According to PBE, MgGa2S2Se2 (space group C2) has a volume per atom of 24.7 A^3/atom.

At the PBE level, In$_2$ScAlO$_6$ (space group No. 123) shows a volume per atom of 11.9 A^3/atom.

At the PBEsol level, LaLuO$_3$ (space group No. 156) shows a volume per atom of 14.1 A^3/atom.

According to Tersoff (force field), GeSi$_5$ (space group No. 156) ((0001)-plane biaxial strain: -2%) has a volume per atom of 19.8 A^3/atom.

According to optB88-vdW, Ni2PdSn (space group Fm-3m) has a volume per atom of 14.4 A^3/atom.

According to PET-MAD-S 1.6 (machine-learned potential), Na$_2$LiSc$_3$S$_6$ (space group No. 10) (at 10 GPa) has a volume per atom of 16.5 A^3/atom.

According to PBE, CoNi$_4$Si$_{10}$ (space group No. 71) (+3% [001] uniaxial strain) has a volume per atom of 13.4 A^3/atom.

According to GFN1-xTB (tight binding), c-BN has a volume per atom of 5.9 A^3/atom. When it is measured, the volume is 5.91 Å³/atom (diffraction).

According to LAK, hexagonal GaN has a volume per atom of 11.8 A^3/atom. Measurements on it find a volume of 11.52 Å³/atom (diffraction).

According to MS2, cubic PbTiO3 (space group Pm-3m) (started as Pmmm) has a volume per atom of 12.1 A^3/atom. Experimentally, PbTiO3 (P4mm) has a volume of 12.67 Å³/atom (158 K, diffraction).

At the PBE level, Ni$_3$Cd$_2$Si$_3$P$_6$ (space group No. 217) shows a volume per atom of 16.8 A^3/atom.

At the rigid-ion Morse (force field) level, SnGeO4 (space group Pmmm) shows a volume per atom of 10.7 A^3/atom.

At the SCAN level, Sr$_2$HfPbO$_6$ (space group No. 87) shows a volume per atom of 14.1 A^3/atom.

According to r²SCAN, HfPtSi (space group No. 62) has a volume per atom of 16.0 A^3/atom. When it is measured, the volume is 15.91 Å³/atom (diffraction).

According to PBEsol, InBAsSb (space group Pmm2) (+1% biaxial strain in the (001) plane) has a volume per atom of 22.4 A^3/atom.

At the PET-MAD-S 1.6 (machine-learned potential) level, ordered In$_{0.5}$Ga$_{0.5}$N (space group No. 26) (-0.75% [010] uniaxial strain) shows a volume per atom of 13.3 A^3/atom.